Simulation summary

Crystal  Symmetry  Case  measured  Theory  Remark  Result
Ca2LaN2  R-3m  -  -  MS-PBEl  -  density of states N(E) averaged over approximately E_F ± 0.4 eV 0.176 states/eV per atom
MgCd3Hg2Te6  C2  In substituting for Hg (site 2 of 2), 1 in 6  -  r²SCAN  doubtful  substitutional energy 0.2 eV
Ba4SbI5  C2/m  -  -  r²SCAN  -  shortest interatomic contact 3.447 Å
CaY2HfP4  P2/m  neutral hafnium on the yttrium site (site 1 of 2), 32-atom cell, chemical potentials of the pure elements  -  SevenNet-0 (machine-learned potential)  -  formation energy 1.0 eV
Cs2TaClBr5  I4mm  chlorine-site tellurium, 1 of 4 replaced  -  r²SCAN+D3(BJ)-ATM  -  substitutional energy 1.6 eV
Ta3Nb2Au  P4/mmm  -  -  PBEsol  -  enthalpy of formation 0.0 eV per atom
ordered HfSSe0.25Te0.75  P3m1  hafnium-site lanthanum (next to 3 S and 3 Se), 1 of 12 replaced  -  r²SCAN+D3(BJ)  -  density of states N(E) averaged over approximately E_F ± 0.4 eV 0.199 states/eV per atom
ordered MoS1.5Se0.5  R3m  neutral molybdenum vacancy (site 1 of 4), 36-atom supercell  MoS1.5Se0.5 (alloy, P63/mmc): optical gap 1.79 eV (1 layer, photoluminescence)  optB86b-vdW  -  calculated largest energy gap near the Fermi level 0.497 eV; calculated electronic gap between occupied and empty levels 0.497 eV
Ta4NbV3W4Mo4  Amm2  -  -  r²SCAN  -  density of states N(E) averaged over approximately E_F ± 0.4 eV 0.768 states/eV per atom; TaNbWMo–TaVWMo mixing energy (Cmmm endmembers as reference) 7.289 meV/atom
Zr5In  Cmmm  (100) face, d_slab = 4.4 Å  -  r²SCAN  -  density of states N(E) averaged over approximately E_F ± 0.2 eV 1.322 states/eV per atom
NiWP2  P6_3/mmc  (10-10) face, d_slab = 14.4 Å  -  HSEsol  -  calculated band gap 0.0 eV
Fe3Co2Ni  P3m1  -  -  MEAM (force field)  not the ground state  cell volume per atom 11 A^3/atom
BaCaAsF  -  (101) film, about 8 Å thick (on the ordered crystal's own axes)  -  sX-LDA  -  calculated band gap 1.6 eV
Pd3Sb2  Ibam  (010) face, d_slab = 16.3 Å  -  r²SCAN+rVV10  -  specific surface energy 0.8 J m-2
BaCuPd2O4  Ama2  -  -  LDA  -  calculated band gap 0.0 eV
ordered Mg0.5Cd0.5S  P-4m2  (100) face, d_slab = 10.2 Å  -  PBEsol  -  ionisation energy 6.1 eV
KMgTlSiTe4  I222  Ag substituting for Mg, 1 in 4  -  B1WC  -  calculated largest energy gap near the Fermi level 1.496 eV; total magnetic moment per cell 1 Bohr magnetons; largest local magnetic moment (spin contribution) 0.127 Bohr magnetons
RbSr2O6I  R-3  iodine-site selenium, 1 of 4 replaced  -  MACE-MPA-0 (machine-learned potential)  -  substitutional energy 0.3 eV
SnGe2STe2  P3m1  Pb substituting for Ge (next to 3 S and 3 Te), 1 in 8  -  PET-OMat-S (machine-learned potential)  -  substitutional energy -0.5 eV
TiNbMoAl5  P4/mmm  neutral aluminum on the molybdenum site, 32-atom supercell  -  PBEsol  -  density of states N(E) averaged over approximately E_F ± 0.4 eV 0.526 states/eV per atom
Ba2ThS6  P4_2/nmc  (100) face, d_slab = 10.9 Å  bulk Ba2ThS6 (P42/nmc): band gap 2.46 eV (optical measurement)  r²SCAN  -  calculated direct gap E_g,dir 1.601 eV
CuInSn  F-43m  (110) surface, 17.8 Å film  -  PBEsol  -  vacuum work function 4.3 eV
La4SnPbO10  P2/m  -  -  PBEsol  -  direction-averaged optical dielectric constant 5.772; orientationally averaged refractive index in the long-wavelength limit 2.403
YHBr2  R3m  -  -  SCAN+rVV10  -  calculated largest energy gap near the Fermi level 4.021 eV; calculated electronic gap between occupied and empty levels 4.021 eV
ScCu9In2  C2/m  -  -  optB88-vdW  -  density of states N(E) averaged over approximately E_F ± 0.4 eV 0.475 states/eV per atom
Mg3Y2Cu2  Cmmm  -  -  PET-OMat-S (machine-learned potential)  -  cell volume per atom 22 A^3/atom
Mn2Co3Al  Cmmm  -  -  MACE-MPA-0 (machine-learned potential)  -  isotropic shear modulus μ (Hill approximation) 102.4 GPa; Young's modulus E in the Hill approximation 256.1 GPa; Poisson's ratio (Voigt–Reuss–Hill average) 0.250; longitudinal wave velocity of the polycrystalline aggregate 6.464 km s⁻¹; S-wave velocity of the polycrystalline material 3.731 km s⁻¹; Debye temperature from elastic wave velocities 541.7 K
Ga2Si2O7  P2_1/c  (010) face, d_slab = 14.1 Å  -  r²SCAN+D3(BJ)  -  E_vac − E_CBM 4.5 eV
ordered WSe0.5Te1.5  P2_1/m  two-dimensional structure, layer count 1  -  r²SCAN+rVV10  -  ⟨d_NN⟩ 2.631 Å; distance between the outermost atomic planes 3.683 Å; lattice parameter along the a axis 3.482 Å; cell parameter along the b axis 6.025 Å
WSTe  F-43m  -  -  SCAN+rVV10  -  density of states N(E) averaged over approximately E_F ± 0.4 eV 0.637 states/eV per atom
Pt2GaSi  P2_1/m  -  -  r²SCAN  -  enthalpy of formation -0.8 eV per atom
Pt3Ni  Pmmm  (110) face, d_slab = 4.4 Å  -  PBEsol  -  total magnetic moment per atom 0.4 μB/atom